First-principles data

| formula | space group | case | method | calculated energy band gap [eV] | measured |
|---|---|---|---|---|---|
| KCdF3 | Pm-3m | on the lattice of KZnF3 | HSE06@PBE | 4.96 | - |
| PdPtGe | Amm2 | - | DFT-PBE | 0.00 | - |
| ordered La5Ge1.5Si1.5 | P-62m, No. 189 | in the Y10Ge3Si3 lattice | rev-vdW-DF2 | 0.00 | - |
| copper iron selenide | R-3m, No. 166 | initially R-3m | DFT (LDA) | 0.00 | - |
| HgZnS2 | P3m1 | -0.8% biaxial strain in the (0001) plane | DFT-PBE | 0.28 | - |
| Rb4PtPdF12 | R-3m, No. 166 | in the Cs4PtPdF12 lattice | SCAN | 2.17 | - |
| ordered ZrS1.25Se0.75 | P3m1, No. 156 | - | DFT (LDA) | 0.00 | - |
| CsTlPb2F6 | R3, No. 146 | - | HSE06@PBE | 4.52 | - |
| Co3Al4 | C2/m | - | DFT-r2SCAN | 0.00 | - |
| Al4P2AsSb | Cm, No. 8 | - | DFT-r2SCAN | 1.08 | - |
| Pt3LiPd | P2_1/m, No. 11 | - | DFT-PBE | 0.00 | - |
| Hf2SnSiO8 | P-1, No. 2 | (010)-plane biaxial strain: -0.5% | DFT-PBEsol | 2.99 | - |
| Sn3HfF10 | Pmmm | at 6 GPa | PBE0@PBE | 3.94 | - |
| In3Ga2BN6 | P3m1, No. 156 | at a pressure of 2.5 GPa | SCAN | 0.42 | - |
| alpha-zirconium | P6_3/mmc, No. 194 | at a pressure of 2 GPa | DFT-r2SCAN | 0.00 | Zr (P63/mmc) at ambient pressure: band gap 0 eV (a metal, no gap) |
| 3C-silicon carbide | - | - | PBE+D3 | 1.36 | band gap 2.4 eV (3C, 300 K) |
| aluminum nitride | - | nanosheet | DFT-HSE06 | 4.06 | - |
| fluorite-type magnesium fluoride | - | at a pressure of 4 GPa | DFT-PBE | 6.42 | MgF2 (P42/mnm) at ambient pressure: band gap 12.4 eV (reflectance) |
| In2BP2Sb | I4mm | - | SCAN | 0.00 | - |
| Mn3Fe3Ga2 | Amm2, No. 38 | - | DFT (LDA) | 0.00 | - |
| Ga4TeSe2S | P3m1, No. 156 | - | GW (G0W0@PBE) | 1.14 | - |
| K4PCl | P-6m2, No. 187 | - | DFT-HSE06 | 0.96 | - |
| sodium bismuth sulfide | I4_1/amd, No. 141 | (001)-plane biaxial strain: +2% | HSE06@PBE | 1.22 | NaBiS2 (alloy, Fm-3m): band gap 1.4 eV (nanostructure, optical absorption) |
| HfZr2GeO8 | P-4m2, No. 115 | at a pressure of 5 GPa | DFT-PBE | 1.11 | - |